Pb2MgWO6 (Pnma): calculated and measured properties

Static dielectric constant. Calculations give 66.5 with DFT (r2SCAN). Experiment gives 140 (ceramic, 298 K, approximate value).

Volume. Calculations give 13.05 Å³/atom with DFT (r2SCAN) and 12.84 Å³/atom with r2SCAN+rVV10. Measurements give 12.90 Å³/atom (diffraction) and 12.88 Å³/atom (diffraction).